First-principles data

KSr$_2$NSe (space group P4/mmm) by DFT-r2SCAN → cell volume per atom 27.1 Å³/atom
RbScIn$_2$I$_6$ (space group R3), in the unit cell of RbYIn$_2$I$_6$ by DFT-HSE06 → calculated VBM–CBM gap 2.82 eV
TiSnTe4 (space group P3m1), -1.5% biaxial strain in the (0001) plane by rVV10 → electronic density of states near the Fermi level (within about 0.2 eV) 0.679 states/eV per atom, total energy per atom referenced to zero strain 2.509 meV/atom, avg. in-plane stress (+ = tension) -0.982 GPa
Cs$_4$Au$_2$SbAs (space group Amm2) by DFT-HSE06 → calculated direct gap E$_g$,dir 1.638 eV, hole effective mass m$_h$* harmonically averaged over directions 1.106 m₀, polycrystalline shear modulus in the Voigt-Reuss-Hill approximation 4.77 GPa, VRH Young's modulus 12.92 GPa, isotropic Poisson ratio (VRH) 0.353, isotropic aggregate V$_P$ 1.911 km s⁻¹
AgCu (space group Pm-3m) by PET-OMat-S (machine-learned potential) → ΔE$_f$ 0.11 eV atom⁻¹
BaSrZnO$_2$Br$_2$ (space group Cm) by r²SCAN+D4 → CBM effective mass 0.39 m₀
Ti$_2$Ru (space group P$\bar{3}$m1) by r²SCAN+rVV10 → calculated VBM–CBM gap 0.00 eV
half-Heusler YbPtSb by DFT-HSE06 → electronic density of states near the Fermi level (within about 0.4 eV) 1.528 states/eV per atom
CdZn$_5$O$_6$ (space group P31m), in the unit cell of MgZn$_5$O$_6$ by DFT-HSE06 → calculated direct gap E$_g$,dir 2.199 eV
chalcopyrite ZnSiP2 (space group I-42d), +1.5% biaxial strain in the (001) plane by DFT-HSE06 → calculated VBM–CBM gap 1.84 eV; vs measured: unstrained ZnSiP2 (chalcopyrite, I-42d): band gap 2.17 eV
InAlPSb (space group R3m), (0001) in-plane biaxial strain of -1.2% by DFT-PBEsol → wavenumber of the lowest-lying optical phonon at the Brillouin zone centre (negative if imaginary) 47.37 cm⁻¹
FeRh$_2$In (space group R$\bar{3}$m), (0001) in-plane biaxial strain of +2%, no out-of-plane cell relaxation by SevenNet-0 (machine-learned potential) (remark: not the ground state) → highest Γ-point phonon frequency of the simulation cell 169.0 cm⁻¹, total energy per atom referenced to zero strain 12.98 meV/atom, avg. in-plane stress (+ = tension) 6.338 GPa
Li$_2$CdGeSe$_2$Te$_2$ (space group Fmm2) by DFT-r2SCAN → calculated VBM–CBM gap 0.91 eV
BaScNi$_2$Si$_2$ (space group P4mm) by DFT-PBEsol → cell volume per atom 19.5 Å³/atom
zinc-blende Si$_{0.5}$Ge$_{0.5}$, uniaxial ε_[001] = +3.6%, ε$_⊥$ = 0 by DFT (LDA) → wavenumber of the lowest-lying optical phonon at the Brillouin zone centre (negative if imaginary) 396.0 cm⁻¹
NaN$_3$ (sodium azide) (space group R$\bar{3}$m) by SevenNet-0 (machine-learned potential) → B$_0$ 27 GPa; vs measured: NaN3 (C2/m): bulk modulus 17.56 GPa (equation of state)
CuO (cupric oxide) (space group I4$_1$/a), in the unit cell of AgO by DFT-r2SCAN (remark: doubtful: the gap is so narrow that the bands may be crossed or inverted) → calculated direct gap E$_g$,dir 0.175 eV
RaMgPH (space group P3m1), -0.5% biaxial strain in the (0001) plane by r²SCAN+D3(BJ) (remark: without LO-TO splitting) → ω$_{max}$(Γ) 1046 cm⁻¹
TiAgCuSn (space group F-43m) by DFT (LDA) → cell volume per atom 15.9 Å³/atom
InGa$_2$Bi$_3$ (space group I$\bar{4}$m2) by DFT-r2SCAN → ΔE$_f$ -0.03 eV atom⁻¹
Ca$_2$Pd$_4$SiGeAs$_2$ (space group Amm2) by rVV10 (remark: doubtful: it includes the strain energy of another functional's geometry) → ΔE$_{mix}$ vs. I4mm CaPd$_2$SiAs and I4mm CaPd$_2$GeAs -0.340 meV/atom
SiGe3S6Se2 (space group P1) by HSE06+D3(BJ) → ΔE$_f$ -0.49 eV atom⁻¹
CrB-type yttrium monosilicide, uniaxial ε_[010] = -4.5%, ε$_⊥$ = 0 by DFT-PBEsol → electronic density of states near the Fermi level (within about 0.2 eV) 0.516 states/eV per atom, average Fermi velocity 4.410 10⁵ m/s, total energy per atom referenced to zero strain 32.37 meV/atom, axial stress under uniaxial loading (tensile positive) -11.54 GPa
ScGaF$_6$ (space group Fm$\bar{3}$m), in the unit cell of ScAlF$_6$ by DFT-HSE06 → average nearest-neighbor distance 1.865 angstrom, mean Ga-site bond distance (CN = 6) 1.850 angstrom